Calculated properties

Calculations on Hf₂TiSeS₅ in Cm with r²SCAN+D3(BJ) yield a density of 5.438 g/cm³, a mean distance to the nearest neighbour of 2.486 Å, a lattice constant a of 13.39 Å, a lattice constant b of 3.582 Å, a lattice constant c of 8.519 Å and a β of the conventional cell of 105.8 °.
Calculations on KAgPtF₆ in P312 with PBEsol yield an elastic constant C33 of 18.23 GPa, an elastic constant C44 of 9.48 GPa, a Poisson's ratio (Hill average) of 0.340, a longitudinal speed of sound in a polycrystal of 2.666 km/s, a transverse speed of sound in a polycrystal of 1.312 km/s and an elastic Debye temperature of 167.9 K.
With r2SCAN, we obtain for Sc₆YGaO₁₂ in R3̄ a lowest optical phonon at the zone centre (negative if imaginary) of 122.7 cm⁻¹.
With r²SCAN+rVV10, we obtain for Al7P4Sb3 in R3m a calculated smallest direct gap of 0.810 eV.
Calculations on InAlPSb in R3m with r²SCAN0 yield a volume of 27.0 Å³ per atom.
Calculations on Ba₂Zn₂SiAl in P6̄m2 (at the lattice parameters of Ba₂Zn₂SiSn) with PBEsol yield a resistivity times mean free path, ρλ (along c) of 144.1 10⁻¹⁶ Ω m².
With HSEsol, we obtain for FeGaSi in F4̄3m (remark: doubtful: a missing or small moment may come from starting with too little spin, or none) a density of states within about 0.2 eV of the Fermi level of 0.601 states/eV per atom and a mean Fermi velocity of 5.880 10⁵ m/s.
Calculations on Cd₅ZnSeS₃Te₂ in Cm with HISS+SOC yield a calculated band gap of 1.58 eV.
With MACE-MPA-0 (machine-learned potential), we obtain for KNaCdO₂ in C2/m a lowest optical phonon at the zone centre (negative if imaginary) of 53.85 cm⁻¹.
Calculations on WRh₄ in I4/mmm with PBEsol yield an elastic constant C33 of 471.5 GPa, an elastic constant C44 of 188.7 GPa, a Poisson's ratio (Hill average) of 0.275, a longitudinal speed of sound in a polycrystal of 5.933 km/s, a transverse speed of sound in a polycrystal of 3.308 km/s and an elastic Debye temperature of 455.5 K.
With r²SCAN-L, we obtain for Al4P3N in R3m a formation energy of -0.70 eV per atom.
With r²SCAN+D3(BJ)-ATM, we obtain for TaNbCu₃Al₃ in P4mm ((001) biaxial strain, ε = +1.5%) a volume of 14.7 Å³ per atom.
Calculations on SrRhZnAl2 in I4mm with optB88-vdW yield a volume of 20.3 Å³ per atom.
Calculations on KHO in Cmc2₁ with r2SCAN yield a lowest optical phonon at the zone centre (negative if imaginary) of 66.64 cm⁻¹, a mean electronic relative permittivity of 2.366 and a long-wavelength refractive index (mean over directions) of 1.538. Experiment gives KHO (P21/m) a refractive index of 1.492 (at 589 nm, middle principal value).
With PET-OMat-S (machine-learned potential), we obtain for ordered Cd₀.₄Zn₀.₆Se₀.₆Te₀.₄ in R3m ((112̄0) biaxial strain, ε = +0.5%) a volume of 28.6 Å³ per atom.
Calculations on La₃FeSb in P4mm with HSE06 yield a lowest optical phonon at the zone centre (negative if imaginary) of 63.66 cm⁻¹.
With HSE06, we obtain for ordered Mg₀.₅Zn₀.₅Te in I4̄2d (biaxially strained by +1% in the (110) plane, cell otherwise fixed) (remark: without LO-TO splitting) a highest zone-center phonon of 253 cm⁻¹.
Calculations on Ag with LDA yield a volume of 16.1 Å³ per atom. Experiment gives it a volume of 17.06 Å³/atom (diffraction).
Calculations on NaMgP in P4/nmm with PBEsol yield a highest zone-centre vibration of the computed cell of 359.3 cm⁻¹.
Calculations on Ni₂PtAg₃Bi₆ in R3̄ with HSE06 yield a calculated band gap of 0.00 eV.
Calculations on CrB-type YCo in Cmcm with r2SCAN yield a lowest optical phonon at the zone centre (negative if imaginary) of 92.68 cm⁻¹.
With r2SCAN, we obtain for Hf₂Ti₂O in P4/mmm (uniaxial [110] strain of +1%) a mean transverse strain of -0.207 %.
With MACE-MPA-0 (machine-learned potential), we obtain for Ta₃W₅ in P4/mmm a volume of 16.8 Å³ per atom.
With SG4, we obtain for GaAl₄N₂P₃ in I4̄m2 a volume of 15.5 Å³ per atom.
Calculations on CaAlF6 in Fm-3m with r2SCAN (remark: without LO-TO splitting) yield a highest zone-center phonon of 600 cm⁻¹.
With BEEF-vdW, we obtain for CsKPdCl4 in Pmmm (remark: without LO-TO splitting) a highest zone-center phonon of 291 cm⁻¹.
Calculations on Y₃Fe₂Hg in P4/mmm with HSE06 (remark: not the ground state; doubtful) yield an elastic constant C44 of 45.85 GPa, a Poisson's ratio (Hill average) of 0.263, a longitudinal speed of sound in a polycrystal of 4.016 km/s, a transverse speed of sound in a polycrystal of 2.276 km/s and an elastic Debye temperature of 262.0 K.
Calculations on TiTaCuC in R3m (on the lattice of TiTaAuC) with r2SCAN yield a density of states within about 0.2 eV of the Fermi level of 0.462 states/eV per atom, a mean Fermi velocity of 2.628 10⁵ m/s, a Drude plasma energy (mean over directions) of 2.463 eV, a Drude plasma energy (in the basal plane) of 2.747 eV, a Drude plasma energy (along c) of 1.764 eV and a resistivity times mean free path, ρλ (mean over directions) of 26.23 10⁻¹⁶ Ω m².
With r²SCAN+SOC, we obtain for TaWN₂ in P6̄ a formation energy of -0.76 eV per atom.
Calculations on Ti₆PdIn in Pm3̄ with r²SCAN+SOC yield a volume of 16.9 Å³ per atom.
Calculations on BaCaOSe in P63mc (on the lattice of BaCaOS) with PBEsol yield a static dielectric constant of 9.3.
With SCAN, we obtain for SbRh₃ in Pm3̄m ((001) biaxial strain, ε = +1.2%) a density of states within about 0.2 eV of the Fermi level of 0.451 states/eV per atom, a mean Fermi velocity of 3.718 10⁵ m/s, an energy relative to the unstrained cell of 7.145 meV/atom and a mean in-plane stress, positive in tension of 4.174 GPa.